First-principles data

monoclinic SbI<sub>3</sub> [C2/m, No. 12], cell parameters taken from RuI<sub>3</sub>
functional: DFT-LDA
calculated VBM–CBM gap: 1.35 eV
experiment: unstrained SbI3 (R-3): band gap = 2.3 eV

triclinic C<sub>2</sub>H<sub>7</sub>N<sub>3</sub>O<sub>2</sub> [P-1, No. 2], P = 3 GPa
functional: HISS
calculated VBM–CBM gap: 5.49 eV

monoclinic ordered Sr<sub>1.5</sub>Ca<sub>1.5</sub>Sn<sub>5</sub> [C2, No. 5]
functional: OFR2
calculated VBM–CBM gap: 0.00 eV

trigonal B<sub>5</sub>AlP<sub>5</sub>As [P3m1, No. 156], +1.5% uniaxial strain parallel to [11-20]
functional: r2SCAN meta-GGA
calculated VBM–CBM gap: 0.00 eV

orthorhombic Cu<sub>2</sub>CdSiSe<sub>2</sub>Te<sub>2</sub> [Fmm2, No. 42], (100) in-plane biaxial strain of -2.25%
functional: r2SCAN+D3(BJ)
calculated VBM–CBM gap: 0.54 eV

orthorhombic Ga<sub>4</sub>Al<sub>4</sub>P<sub>5</sub>As<sub>3</sub> [Pmm2, No. 25], P = 8 GPa
functional: PBEsol+D3(BJ)
calculated VBM–CBM gap: 1.12 eV

arsenopyrite-type RhSb<sub>2</sub>, -2.4% uniaxial strain parallel to [100]
functional: DFT (PBEsol)
calculated VBM–CBM gap: 0.00 eV

tetragonal Ca<sub>2</sub>NiAu<sub>3</sub>Ga<sub>4</sub> [P-4m2, No. 115], (100) in-plane biaxial strain of +2.4%
functional: HSE06 hybrid DFT
calculated VBM–CBM gap: 0.00 eV

triclinic GaSeO [P1, No. 1]
functional: HSE06 hybrid DFT
calculated VBM–CBM gap: 0.00 eV

monoclinic HgTl<sub>2</sub>PbBr<sub>4</sub> [C2/m, No. 12], (100)-plane biaxial strain: -1.5%, cell clamped out of plane
functional: DFT (PBEsol)
calculated VBM–CBM gap: 1.29 eV

orthorhombic Y<sub>3</sub>Ir [Cmcm, No. 63]
functional: LDA (VWN)
calculated VBM–CBM gap: 0.00 eV
experiment: Y3Ir (Pnma): band gap = 0 eV (metallic, no gap)

trigonal MoTa<sub>2</sub>Se<sub>3</sub>Te<sub>3</sub> [P3m1, No. 156], cell parameters taken from MoPt<sub>2</sub>Se<sub>3</sub>Te<sub>3</sub>
functional: r2SCAN+rVV10
calculated VBM–CBM gap: 0.00 eV

cubic Xe [Im-3m, No. 229], P = 1.5 GPa
functional: HSE06+D3
calculated VBM–CBM gap: 7.47 eV
experiment: Xe (Fm-3m) at ambient pressure: band gap = 9.33 eV (limit of the j=3/2 exciton series)

tetragonal Mn<sub>2</sub>Cu<sub>3</sub> [I4/mmm, No. 139]
functional: PBEsol+DMFT
remark: not the ground state
calculated VBM–CBM gap: 0.00 eV

Na4ZnP2 [R-3m], on the lattice of Na4ZnAs2
functional: HSE12
calculated VBM–CBM gap: 1.62 eV

tetragonal Fe<sub>5</sub>Pb [P4/mmm, No. 123], spin-unpolarized
functional: HSE06 hybrid DFT
calculated VBM–CBM gap: 0.00 eV

3R-NbS<sub>2</sub>, +3% uniaxial strain parallel to [11-20]
functional: r2SCAN+rVV10
calculated VBM–CBM gap: 0.00 eV
experiment: unstrained NbS2 (2H, P63/mmc): band gap = 0 eV (a metal, no gap)

monoclinic C<sub>6</sub>H<sub>8</sub>O<sub>2</sub> [C2/c, No. 15], P = 4 GPa
functional: HSE06+D3(BJ)
calculated VBM–CBM gap: 3.19 eV

C3H6N8 [P-1]
functional: rVV10
calculated VBM–CBM gap: 3.80 eV

trigonal Ti<sub>2</sub>VSSe<sub>5</sub> [P3m1, No. 156]
functional: sX-LDA
calculated VBM–CBM gap: 0.00 eV

cubic ordered PuAs<sub>0.75</sub>P<sub>0.25</sub> [Pm-3m, No. 221], (001) in-plane biaxial strain of +1.5%
functional: HISS
calculated VBM–CBM gap: 0.00 eV

tetragonal Tl<sub>2</sub>Sc<sub>2</sub>As<sub>2</sub>O [I4/mmm, No. 139], cell parameters taken from K<sub>2</sub>Sc<sub>2</sub>As<sub>2</sub>O
functional: HSE06 hybrid DFT
calculated VBM–CBM gap: 0.00 eV

cubic NaSrHfNbO<sub>6</sub> [F-43m, No. 216]
functional: WC
calculated VBM–CBM gap: 2.38 eV

orthorhombic Cu<sub>2</sub>HgSiO<sub>4</sub> [Pmn2<sub>1</sub>, No. 31]
functional: mBJ
calculated VBM–CBM gap: 0.00 eV

monoclinic Ca<sub>3</sub>WO<sub>6</sub> [P2<sub>1</sub>/c, No. 14], (100) in-plane biaxial strain of +1.5%
functional: r2SCAN meta-GGA
calculated VBM–CBM gap: 3.58 eV
experiment: unstrained Ca3WO6 (P21/c): band gap = 3.6 eV (powder, diffuse reflectance)

anatase-type ZrO<sub>2</sub> [I4<sub>1</sub>/amd, No. 141]
functional: DFT-LDA
calculated VBM–CBM gap: 3.86 eV
experiment: ZrO2 (phase not stated): band gap = 5.8 eV

Ti2AlN [P63/mmc], -1.6% uniaxial strain along [0001]
functional: DFT (PBEsol)
calculated VBM–CBM gap: 0.00 eV
experiment: unstrained Ti2AlN (MAX phase, P63/mmc): band gap = 0 eV (a metal, no gap)

rhombohedral ZnIn<sub>2</sub>SnO<sub>6</sub> [R3, No. 146]
functional: DFT (PBEsol)
calculated VBM–CBM gap: 1.13 eV

tetragonal MnCdAl<sub>2</sub> [I4/mmm, No. 139]
functional: HSE12s
remark: not the ground state
calculated VBM–CBM gap: 0.00 eV

La2P [I4/mmm], -0.75% biaxial strain in the (001) plane
functional: DFT (PBEsol)
calculated VBM–CBM gap: 0.00 eV

W2GaC [R3m]
functional: r2SCAN+SOC
calculated VBM–CBM gap: 0.00 eV

La4Ni3PtO10 [P-1], -2% biaxial strain in the (001) plane
functional: HSEsol
calculated VBM–CBM gap: 2.73 eV